DFT results

hybrid DFT (HSE06) predicts that wurtzite-derived Mg2PN3 ((100) plane strained biaxially by +2.4%) has a calculated bandgap of 4.84 eV. As measured, unstrained Mg2PN3 (Cmc21) has a band gap of 5.0 eV (powder, diffuse reflectance).